Calculated properties

DFT (r2SCAN) run on hexagonal Co4C2AsCl (P-6m2, no. 187) finished: DOS near E_F (about ±0.2 eV) = 0.397 states/eV per atom
DFT-PBEsol run on orthorhombic TiWO4 (Cmmm, no. 65) finished: DOS near E_F (about ±0.2 eV) = 0.616 states/eV per atom
PBE+D3(BJ) run on hexagonal VMoS2Se2 (P-6m2, no. 187) finished: ΔE_f = -0.8 eV per atom
SevenNet-l3i5 (machine-learned potential) run on orthorhombic ordered Sn0.125Si0.875 (Pmm2, no. 25) finished: shear modulus (VRH average) = 39.05 GPa, Young's modulus (Voigt–Reuss–Hill average) = 99.55 GPa, isotropic Poisson ratio (VRH) = 0.275, Vickers hardness H_V from an empirical formula = 5.896 GPa, longitudinal sound velocity v_l (polycrystalline) = 6.508 km/s, polycrystalline transverse sound velocity = 3.627 km/s
DFT-PBEsol run on orthorhombic LaPtSn (Pnma, no. 62), on the lattice of CePtSn finished: mean nearest-neighbour distance = 2.806 angstrom, mean La-site bond distance (CN = 16) = 3.401 angstrom
DFT-PBE run on orthorhombic SnTiO3 (Amm2, no. 38) finished: theoretical E_g^dir = 2.024 eV
DFT-PBE run on rhombohedral Sc2GaAlN4 (R3m, no. 160) finished: softest optical mode frequency at q = 0 (negative if unstable) = 105.9 cm⁻¹, direction-averaged optical dielectric constant = 9.087, directionally averaged long-wavelength refractive index = 3.014
r2SCAN+D4+SOC run on orthorhombic Li2AuF5 (Cmcm, no. 63) (remark: doubtful) finished: electron effective mass m* = 2.24 m_e
rigid-ion Morse (force field) run on MgNiO2 (P3m1) finished: mean atomic volume = 9 Å³/atom
PET-OMat-S (machine-learned potential) run on TaTiSi2 (Pmc21) finished: ΔE_f = -0.6 eV per atom
GLLB-SC run on cubic MgO (Fm-3m, no. 225), +0.8% biaxial strain in the (001) plane finished: hole effective mass (harmonic mean over directions) = 0.942 m_e
PET-OMAD-S (machine-learned potential) run on CuBr (Pa-3), at 2 GPa finished: softest optical mode frequency at q = 0 (negative if unstable) = 42.29 cm⁻¹
PET-OMat-S (machine-learned potential) run on tetragonal Pd3Ag2Cu7 (P-4m2, no. 115) finished: softest optical mode frequency at q = 0 (negative if unstable) = 67.79 cm⁻¹
SevenNet-l3i5 (machine-learned potential) run on orthorhombic Li2In2Sn2Sb3As (Fmm2, no. 42) (remark: without LO-TO splitting) finished: maximum zone-center phonon frequency (no LO-TO splitting) = 241 cm⁻¹
DFT-PBEsol run on tetragonal Cs2Ag2TiTe4 (P42/mcm, no. 132) finished: shear modulus (VRH average) = 11.69 GPa, Young's modulus (Voigt–Reuss–Hill average) = 29.85 GPa, C11 = 42.95 GPa, C12 = 12.09 GPa, C13 = 15.66 GPa
PET-OMat-S+D3(BJ) (machine-learned potential) run on rhombohedral PbBi6Te10 (R-3m, no. 166) finished: mean atomic volume = 34 Å³/atom; vs experimental value: volume = 33.75 Å³/atom (diffraction)